First-principles data

At the GW (G₀W₀@LDA) level, zinc-blende CdS shows a calculated lowest direct band-gap energy E_dir of 1.992 eV. As measured, it has a band gap of 2.4 eV (zincblende, 300 K, direct).
At the HSE06@PBE level, BiAsO4 (I-4) shows a calculated lowest direct band-gap energy E_dir of 4.688 eV.
According to GFN1-xTB (tight binding), WMo3S5Se3 (Pm) (remark: doubtful: it relaxed to a cell whose proportions differ from the given one's by over 8%) has a calculated lowest direct band-gap energy E_dir of 1.077 eV.
According to HSE06@PBE, Cd3ZnSe4 (Pm) (under uniaxial strain of +0.8% in the [100] direction) has a calculated lowest direct band-gap energy E_dir of 1.467 eV.
At the HSE06@PBE level, Cd2SeS (Pmn2_1) (+1.5% equibiaxial strain in (001)) shows a calculated lowest direct band-gap energy E_dir of 1.461 eV.
According to HSE03, GeBi3SbTe7 (P3m1) (remark: doubtful: the step to a band edge, which was taken from another method's bands, may not hold here) has a calculated lowest direct band-gap energy E_dir of 0.509 eV.
At the HSE06@PBE level, AlPO4 (I-4) (under uniaxial strain of -1.2% in the [110] direction) shows a calculated lowest direct band-gap energy E_dir of 7.592 eV.
According to DFT-PBE, Si5Ge3 (P-43m) (+1.2% equibiaxial strain in (111)) has a calculated lowest direct band-gap energy E_dir of 0.464 eV.
According to HSE06@PBE, ZnGaPS (R3m) (-1% equibiaxial strain in (0001)) has a calculated lowest direct band-gap energy E_dir of 2.789 eV.
According to HSE06@PBE, MgTe3 (P-421m) has a calculated lowest direct band-gap energy E_dir of 1.152 eV.
At the HSE03 level, GeSi2 (P3m1) shows a calculated lowest direct band-gap energy E_dir of 1.117 eV.
At the DFT-HSE06 level, Al2PSb (P3m1) shows a calculated lowest direct band-gap energy E_dir of 0.945 eV.
According to DFT-HSE06, TiO2 (P3_221) has a calculated lowest direct band-gap energy E_dir of 5.135 eV. In experiments on TiO2 (anatase, I41/amd), the smallest direct gap is 3.5 eV.
At the HSE06@PBE level, Li2NbSbO6 (R3) (in the unit cell of Li2NbBiO6) shows a calculated lowest direct band-gap energy E_dir of 4.668 eV.
According to DFT-PBEsol, Ge5SiN8 (I-4) has a calculated lowest direct band-gap energy E_dir of 2.287 eV.
At the DFT (LDA) level, GaAs shows a calculated lowest direct band-gap energy E_dir of 0.447 eV. Experimentally, GaAs (F-43m) has a band gap of 1.35 eV (cubic).
At the DFT-PBEsol level, cubic perovskite PbZrO3 shows a calculated lowest direct band-gap energy E_dir of 2.334 eV.
According to DFT-HSE06, CdHgSSe (R3m) (-1.5% axial strain along [0001] at fixed cross-section) has a calculated lowest direct band-gap energy E_dir of 0.484 eV.
According to WC, rock-salt PbTe (Fm-3m) has a calculated lowest direct band-gap energy E_dir of 0.753 eV. Measurements on it find a smallest direct gap of 0.32 eV (rocksalt, 300 K).
At the r2SCAN0 level, CaMg2Bi2 (P-3m1) shows a calculated lowest direct band-gap energy E_dir of 2.087 eV.
At the PBEsol+U level, BaSrTi2O6 (Pmm2) shows a calculated lowest direct band-gap energy E_dir of 2.683 eV. When BaSrTi2O6 (alloy, Pm-3m) is measured, the smallest direct gap is 3.96 eV (film, optical transmittance).
According to HSE06@PBE, Cs2Ge2Cl3Br3 (P-4m2) (in the unit cell of Cs2Sn2Cl3Br3) has a calculated lowest direct band-gap energy E_dir of 2.191 eV.
According to optB88-vdW, Al5P4As (Imm2) has a calculated lowest direct band-gap energy E_dir of 1.546 eV.
According to LAK, In4Ga2P3Sb3 (Cm) (+1.6% (001) biaxial strain, out-of-plane dimension fixed) (remark: doubtful: the gap is so narrow that the bands may be crossed or inverted) has a calculated lowest direct band-gap energy E_dir of 0.026 eV.
At the DFT-HSE06 level, an atomically thin sheet of WMoSe4 (remark: doubtful: the k-points may have missed a band edge, or a crossing of bands) shows a calculated lowest direct band-gap energy E_dir of 0.485 eV.
At the PBE0 level, Sn3N4 (P31c) (under uniaxial strain of +2.4% in the [1-100] direction) shows a calculated lowest direct band-gap energy E_dir of 2.119 eV. In experiments on unstrained Sn3N4 (γ, spinel, Fd-3m), the band gap is 1.55 eV.
According to HSE06@PBE, SnCSi2O8 (C2) has a calculated lowest direct band-gap energy E_dir of 4.757 eV.
At the HSE06@PBE level, GeO2 (C2) shows a calculated lowest direct band-gap energy E_dir of 5.386 eV. In experiments on GeO2 (rutile, P42/mnm), the band gap is 4.68 eV.
At the DFT-r2SCAN level, Na5LiS6 (Amm2) (+2.4% biaxial strain in the (010) plane, other dimensions held) shows a calculated lowest direct band-gap energy E_dir of 1.967 eV.
According to GW (G₀W₀@PBE), Al2B2N3P (P3m1) has a calculated lowest direct band-gap energy E_dir of 2.488 eV.
According to HSEsol, O3-NaCoO2 (R-3m) has a calculated lowest direct band-gap energy E_dir of 4.272 eV.
According to rev-vdW-DF2, GeSi2N4 (Imma) (sheared by +3.38% between the [010] and [001] axes) has a calculated lowest direct band-gap energy E_dir of 1.837 eV.